Within DFT-PBEsol, Co6 Pd1 (space group P3̄m1, trigonal) ((0001) biaxial strain, ε = -0.75%) is found to have a unit cell dimension a of 2.500 Å, a c-axis lattice parameter of 28.32 Å, a D_calc of 9.965 g cm⁻³, a mean nearest-neighbour distance of 2.427 Å, a minimum first-shell distance around Pd of 2.500 Å and a largest Pd–ligand distance in the first coordination shell of 2.640 Å.
An atomically thin sheet of Lu1 Nb1 Se4 (-0.75% in-plane uniaxial strain perpendicular to the shortest lattice vector) was studied in DFT-PBE, where its unit cell dimension a equals 3.712 Å, its lattice parameter b equals 6.583 Å, its mean nearest-neighbour distance equals 2.635 Å, its thickness d from the bottommost to the topmost atom equals 3.230 Å, its minimum first-shell distance around Se equals 2.591 Å and its largest Se–ligand distance in the first coordination shell equals 2.781 Å.
MoVS4 (space group P-3m1) (+0.5% uniaxial strain along [1-100]) was studied in PBE+D3(BJ), where its unit cell dimension a equals 3.154 Å, its c-axis lattice parameter equals 23.62 Å, its D_calc equals 4.505 g cm⁻³, its mean nearest-neighbour distance equals 2.369 Å, its minimum first-shell distance around V equals 2.340 Å and its largest V–ligand distance in the first coordination shell equals 2.348 Å.
Bi1 O6 Pb2 Ta1 (space group R3̄, rhombohedral) was studied in DFT-r2SCAN, where its unit cell dimension a equals 6.115 Å, its c-axis lattice parameter equals 14.01 Å, its D_calc equals 9.890 g cm⁻³ and its mean nearest-neighbour distance equals 2.150 Å.
Within DFT-r2SCAN, Ge1 O8 Si2 Sn1 (space group C2, monoclinic) is found to have a unit cell dimension a of 7.114 Å, a lattice parameter b of 7.090 Å, a c-axis lattice parameter of 7.185 Å, a D_calc of 3.442 g cm⁻³, a mean nearest-neighbour distance of 1.660 Å and a β (conventional cell) of 90.11 degrees.
Within DFT-PBEsol, Al6 C10 Hf3 Zr3 (space group P3̄m1, trigonal) (-2% [0001] uniaxial strain) is found to have a unit cell dimension a of 3.336 Å, a c-axis lattice parameter of 26.84 Å, a D_calc of 7.001 g cm⁻³, a mean nearest-neighbour distance of 2.122 Å, a minimum first-shell distance around Al of 1.927 Å and a largest Al–ligand distance in the first coordination shell of 2.049 Å.
FeCoB (space group Pbcm) (-0.75% uniaxial strain along [001]) was studied in DFT-PBE, where its unit cell dimension a equals 5.037 Å, its lattice parameter b equals 5.042 Å, its c-axis lattice parameter equals 4.173 Å, its D_calc equals 7.870 g cm⁻³, its mean nearest-neighbour distance equals 2.128 Å and its minimum first-shell distance around B equals 2.086 Å.
Within DFT-PBE, Pb2TiSnO6 (space group P4/mmm) (at 10 GPa) is found to have a unit cell dimension a of 3.984 Å, a c-axis lattice parameter of 7.920 Å, a D_calc of 8.944 g cm⁻³, a mean nearest-neighbour distance of 2.120 Å, a minimum first-shell distance around O of 1.908 Å and a largest O–ligand distance in the first coordination shell of 2.052 Å.
Within PBE+D3(BJ), B4 N3 P1 (space group Imm2, orthorhombic) is found to have a unit cell dimension a of 2.671 Å, a lattice parameter b of 13.36 Å, a c-axis lattice parameter of 4.725 Å, a D_calc of 2.290 g cm⁻³ and a mean nearest-neighbour distance of 1.513 Å.
η-AuSn₄ (space group Ccce, orthorhombic) ((010) biaxial strain, ε = +1.6%) was studied in DFT-PBE, where its unit cell dimension a equals 6.777 Å, its lattice parameter b equals 11.73 Å, its c-axis lattice parameter equals 6.658 Å, its D_calc equals 8.433 g cm⁻³, its mean nearest-neighbour distance equals 2.916 Å and its minimum first-shell distance around Sn equals 2.916 Å. As measured, AuSn4 (Ccce) has a = 6.516 Å (298 K, Bond X-ray diffractometry, on the paper's own axes). As measured, unstrained AuSn4 (η, PtSn4 type, Aea2) has a density of 9.2 g/cm³.
CdSb (space group Pbca) (-3% biaxial strain in the (010) plane) was studied in DFT-PBE, where its unit cell dimension a equals 6.399 Å, its lattice parameter b equals 8.659 Å, its c-axis lattice parameter equals 8.458 Å, its D_calc equals 6.637 g cm⁻³, its mean nearest-neighbour distance equals 2.847 Å and its minimum first-shell distance around Sb equals 2.847 Å. Measurements on CdSb (Pbca) find a = 6.47 Å (300 K, on the paper's own axes). Measurements on unstrained CdSb (Pbca) find a density of 6.92 g/cm³ (300 K).
Within DFT-PBE, Nb1 O6 Ru1 Sr2 (space group P4/mmm, tetragonal) is found to have a unit cell dimension a of 4.033 Å, a c-axis lattice parameter of 7.974 Å, a D_calc of 5.957 g cm⁻³, a mean nearest-neighbour distance of 2.137 Å, a minimum first-shell distance around Nb of 1.956 Å and a largest Nb–ligand distance in the first coordination shell of 2.016 Å.
Mo1 N2 Ti1 (space group P6̄m2, hexagonal) (under an applied pressure of 9 GPa) was studied in DFT-PBE, where its unit cell dimension a equals 2.841 Å, its c-axis lattice parameter equals 5.536 Å, its D_calc equals 7.376 g cm⁻³, its mean nearest-neighbour distance equals 2.138 Å, its minimum first-shell distance around Mo equals 2.131 Å and its largest Mo–ligand distance in the first coordination shell equals 2.131 Å.
Cr1 Mo3 N4 (space group P3̄m1, trigonal) (-0.8% [11̄00] uniaxial strain) was studied in DFT-PBEsol, where its unit cell dimension a equals 2.783 Å, its c-axis lattice parameter equals 11.02 Å, its D_calc equals 8.850 g cm⁻³, its mean nearest-neighbour distance equals 2.102 Å, its minimum first-shell distance around N equals 2.023 Å and its largest N–ligand distance in the first coordination shell equals 2.154 Å.
Mg1 O8 Zn7 (space group C2/m, monoclinic) was studied in DFT-PBEsol, where its unit cell dimension a equals 10.00 Å, its lattice parameter b equals 3.019 Å, its c-axis lattice parameter equals 10.45 Å, its D_calc equals 6.520 g cm⁻³, its mean nearest-neighbour distance equals 2.124 Å and its β (conventional cell) equals 100.0 degrees.
Within DFT-PBE, antiperovskite Sm₃InN is found to have a unit cell dimension a of 5.008 Å, a D_calc of 7.667 g cm⁻³, a mean nearest-neighbour distance of 2.711 Å, a minimum first-shell distance around In of 3.541 Å and a largest In–ligand distance in the first coordination shell of 3.541 Å. As measured, Sm3InN (Pm-3m) has a = 4.908 Å (cubic).